First-principles data

r2SCAN+rVV10 run on S1 Se2 Sn6 Te3 (space group C2/m, No. 12) (remark: metallic, and in good metals electrons carry most of the heat) finished: bulk over shear modulus = 1.64, longitudinal sound speed = 3.88 km/s, transverse sound speed = 2.25 km/s, mean sound speed = 2.50 km/s, Debye temperature = 243 K, minimum lattice thermal conductivity = 0.50 W/(m K)
DFT-r2SCAN run on TaW8Mo3 (space group C2/m) (remark: metallic, and in good metals electrons carry most of the heat) finished: bulk over shear modulus = 2.07, longitudinal sound speed = 5.40 km/s, transverse sound speed = 2.93 km/s, mean sound speed = 3.27 km/s, Debye temperature = 386 K, minimum lattice thermal conductivity = 0.99 W/(m K)
r2SCAN+rVV10 run on VCl5 (vanadium chloride) (space group P-1, No. 2) finished: bulk over shear modulus = 1.85, longitudinal sound speed = 3.10 km/s, transverse sound speed = 1.74 km/s, mean sound speed = 1.93 km/s, Debye temperature = 201 K, minimum lattice thermal conductivity = 0.45 W/(m K)
DFT-r2SCAN run on MgPt2RhO6 (magnesium platinum rhodium oxide) (space group Cmmm, No. 65) finished: bulk over shear modulus = 2.63, longitudinal sound speed = 5.87 km/s, transverse sound speed = 2.94 km/s, mean sound speed = 3.30 km/s, Debye temperature = 441 K, minimum lattice thermal conductivity = 1.3 W/(m K)
DFT-r2SCAN run on Mg-Au-In compound Mg5AuIn4 (space group P4/mmm, No. 123) (remark: metallic, and in good metals electrons carry most of the heat) finished: bulk over shear modulus = 3.32, longitudinal sound speed = 3.48 km/s, transverse sound speed = 1.61 km/s, mean sound speed = 1.82 km/s, Debye temperature = 194 K, minimum lattice thermal conductivity = 0.48 W/(m K)
DFT-r2SCAN run on Sc-Co-Ga compound ScCo2Ga (space group Fm-3m, No. 225) (remark: metallic, and in good metals electrons carry most of the heat) finished: bulk over shear modulus = 1.36, longitudinal sound speed = 5.38 km/s, transverse sound speed = 3.28 km/s, mean sound speed = 3.63 km/s, Debye temperature = 456 K, minimum lattice thermal conductivity = 1.2 W/(m K)
DFT-r2SCAN run on Zr2SiAs3 (space group P-4m2) (remark: metallic, and in good metals electrons carry most of the heat) finished: bulk over shear modulus = 2.06, longitudinal sound speed = 5.50 km/s, transverse sound speed = 2.99 km/s, mean sound speed = 3.33 km/s, Debye temperature = 375 K, minimum lattice thermal conductivity = 0.91 W/(m K)
DFT-r2SCAN run on Sr-Ag-Al compound SrAg4Al4 (space group I4/m, No. 87) (remark: metallic, and in good metals electrons carry most of the heat) finished: bulk over shear modulus = 2.44, longitudinal sound speed = 4.49 km/s, transverse sound speed = 2.31 km/s, mean sound speed = 2.59 km/s, Debye temperature = 279 K, minimum lattice thermal conductivity = 0.67 W/(m K)
DFT-r2SCAN run on Ba1 C2 N2 S2 (space group C2/c, No. 15) finished: bulk over shear modulus = 1.94, longitudinal sound speed = 3.43 km/s, transverse sound speed = 1.89 km/s, mean sound speed = 2.11 km/s, Debye temperature = 225 K, minimum lattice thermal conductivity = 0.51 W/(m K)
DFT-r2SCAN run on Sc2O3 (scandium oxide) (space group R-3c, No. 167) finished: bulk over shear modulus = 2.12, longitudinal sound speed = 8.87 km/s, transverse sound speed = 4.77 km/s, mean sound speed = 5.32 km/s, Debye temperature = 699 K, minimum lattice thermal conductivity = 2.0 W/(m K) [observed: Sc2O3 (Ia-3): longitudinal speed of sound = 8.803 km/s (polycrystal, 99.8% dense, ultrasonic pulse-echo), transverse speed of sound = 4.8 km/s (at room temperature, by ultrasonic pulse-echo, on a polycrystal)]
DFT-r2SCAN run on CaRuF6 (space group R-3) finished: bulk over shear modulus = 0.96, longitudinal sound speed = 2.97 km/s, transverse sound speed = 1.96 km/s, mean sound speed = 2.15 km/s, Debye temperature = 259 K, minimum lattice thermal conductivity = 0.63 W/(m K)
DFT-r2SCAN run on Sc2AsSe (space group Pmmn) (remark: metallic, and in good metals electrons carry most of the heat) finished: bulk over shear modulus = 1.50, longitudinal sound speed = 5.79 km/s, transverse sound speed = 3.44 km/s, mean sound speed = 3.81 km/s, Debye temperature = 414 K, minimum lattice thermal conductivity = 0.94 W/(m K)